| Formula | Space group | Case | observed | Method | Remark | Result |
|---|---|---|---|---|---|---|
| Pb$_{2}$ZrTiO$_{6}$ | P4mm | - | - | rSCAN | doubtful: it includes the strain energy of another functional's geometry | energy relative to the I4mm structure -8.91 meV/atom |
| Li$_{3}$Ag | Fm$\bar{3}$m | - | - | PET-OMat-S (machine-learned potential) | - | shear modulus (Hill average) 7.57 GPa; Young's modulus (Hill average) 20.65 GPa; elastic constant C11 26.94 GPa; elastic constant C12 24.32 GPa; elastic constant C44 19.43 GPa; Poisson's ratio (Hill average) 0.363 |
| BiScAl$_{2}$O$_{6}$ | R3 | - | - | GGA-PBE | - | hole mass (harmonic mean over directions) 1.497 m_e |
| Ge$_{2}$ZrSiO$_{6}$ | P4/mmm | - | - | LDA | - | electron effective mass 0.23 m_e |
| Pb5Ge7 | C2 | on the lattice of Sn5Ge7 | - | LDA | - | density of states within about 0.4 eV of the Fermi level 0.488 states/eV per atom |
| Hg$_{3}$P$_{2}$ | Pn$\bar{3}$m | keeping the Hg$_{3}$As$_{2}$ lattice | - | GGA-PBE | - | density of states within about 0.2 eV of the Fermi level 0.538 states/eV per atom |
| ordered Sn$_{0.5}$Ge$_{0.5}$ | R$\bar{3}$m | +1% isotropic strain within the (0001) plane | - | GGA-PBE | - | density of states within about 0.2 eV of the Fermi level 0.178 states/eV per atom; mean Fermi velocity 5.003 10⁵ m/s |
| CuCdZn$_{2}$O$_{4}$ | P3m1 | - | - | GGA-PBE | - | formation energy -1.0 eV/atom |
| In$_{6}$TeSe$_{2}$S$_{3}$ | Cm | - | - | SevenNet-l3i5+D3(BJ) (machine-learned potential) | - | volume 29 Å³/atom |
| rock-salt VC | Fm$\bar{3}$m | - | volume 9.14 Å³/atom (diffraction) | LDA | - | volume 9 Å³/atom |
| NaMgNdHg | F-43m | - | - | PET-OMat-S (machine-learned potential) | not the ground state | volume 27 Å³/atom |
| PtSi | Pm$\bar{3}$m | keeping the CoSi lattice | - | r²SCAN | - | density of states within about 0.2 eV of the Fermi level 0.199 states/eV per atom; mean Fermi velocity 12.25 10⁵ m/s |